Crystal & Symmetry & Method & Volume per atom [Å³/atom] & lab value \\
\hline
AlNi & No. 166 & PET-OMat-S (machine-learned potential) & 12.6 & AlNi (Pm-3m): volume 11.96 Å³/atom (diffraction) \\